MS1 gives Ga2AlBP4 (Amm2) a volume of 18.1 Å³ per atom.

MS-PBEl gives YAgSi (P6₃mc) a volume of 20.5 Å³ per atom.

PBEsol gives Ca8CdPd3 (P422) a volume of 27.7 Å³ per atom.

LDA predicts that MoIr₂Si₂ (P3̄m1) has a volume of 14.3 Å³ per atom.

SevenNet-0 (machine-learned potential) predicts that Pt₅PdGe₂Si (Amm2) has a volume of 15.6 Å³ per atom.

r²SCAN predicts that LiCuInAlSe₄ (I4̄) has a volume of 23.7 Å³ per atom.

SevenNet-0 (machine-learned potential) predicts that Bi₄Se₃O₄ (Amm2) has a volume of 20.3 Å³ per atom.

r²SCAN predicts that ordered Zr₀.₅Ti₁.₅N (Imma) (at a pressure of 8 GPa) has a volume of 12.8 Å³ per atom.

PET-OMat-S+D3(BJ) (machine-learned potential) gives Na₂GeMoN₄ (I4̄) (-0.8% strain applied along the [001] axis) a volume of 14.0 Å³ per atom.

As measured, NaBr (Fm-3m) at ambient pressure has a volume of 26.65 Å³/atom (305 K, diffraction). PET-OMat-S+D3(BJ) (machine-learned potential) gives rock-salt NaBr (Fm-3m) (at 6 GPa) a volume of 21.6 Å³ per atom.

PBEsol predicts that CoNi₂ (I4/mmm) (+0.5% biaxial strain parallel to (001)) has a volume of 10.4 Å³ per atom.

LAK predicts that BaLa₂O₂ (I4/mmm) has a volume of 36.1 Å³ per atom.

rVV10 predicts that HfZrRu2Sb2 (P-4m2) has a volume of 21.7 Å³ per atom.

HSE03+SOC gives Mo₄AlPt₃ (Amm2) a volume of 15.0 Å³ per atom.

vdW-DF3-opt1 gives HfTi3S3Se5 (Pm) a volume of 21.0 Å³ per atom.

In experiments on CdTe (F-43m) at ambient pressure, the volume is 34.01 Å³/atom (diffraction). r²SCAN gives hexagonal cadmium(II) telluride (at a pressure of 8 GPa) a volume of 30.6 Å³ per atom.

r2SCAN-L predicts that YCuPb5 (P4/mmm) has a volume of 27.8 Å³ per atom.

r²SCAN predicts that YNi₂Zn₄ (I4/mmm) has a volume of 14.5 Å³ per atom.

HSE06 predicts that ordered In₀.₅Al₀.₅As₀.₂₅Sb₀.₇₅ (Pmm2) has a volume of 30.3 Å³ per atom.

r2SCAN+D3(BJ) gives AgBO2 (C2/c) a volume of 12.0 Å³ per atom.

r²SCAN gives ordered InAl₀.₇₅Ga₀.₂₅O₃ (P1̄) a volume of 10.0 Å³ per atom.

r²SCAN predicts that Sr4Te2BrCl3 (Cm) has a volume of 33.1 Å³ per atom.

HISS gives caesium hexachloroantimonate (CsSbCl₆) (R3̄) a volume of 32.5 Å³ per atom.

Experiment gives Gd2O3 (Ia-3) a volume of 15.70 Å³/atom (diffraction). HISS gives hexagonal Gd2O3 (P-3m1) a volume of 14.1 Å³ per atom.

r2SCAN+rVV10 predicts that ScMnCo₄ (F4̄3m) has a volume of 12.8 Å³ per atom.

HSE06 predicts that stannite copper cadmium tin sulphide has a volume of 21.5 Å³ per atom.

PBEsol predicts that Zr5MoSi4 (P4/m) has a volume of 17.5 Å³ per atom.

In experiments on ZrGa2 (Cmmm), the volume is 17.69 Å³/atom (diffraction). MACE-MPA-0 (machine-learned potential) gives ZrGa₂ (Cmcm) a volume of 18.3 Å³ per atom.

r2SCAN+SOC gives Sc₆Bi₂PS₃ (C2/m) a volume of 20.9 Å³ per atom.

PET-MAD-S 1.6 (machine-learned potential) gives TiPtAl (P6₃/mmc) (-1.2% strain applied along the [112̄0] axis) a volume of 15.2 Å³ per atom.

HSE06 predicts that ZrAgGa2 (P4/mmm) (at 1.5 GPa) has a volume of 17.4 Å³ per atom.

LDA gives In2Al3As2Sb3 (R3m) a volume of 28.0 Å³ per atom.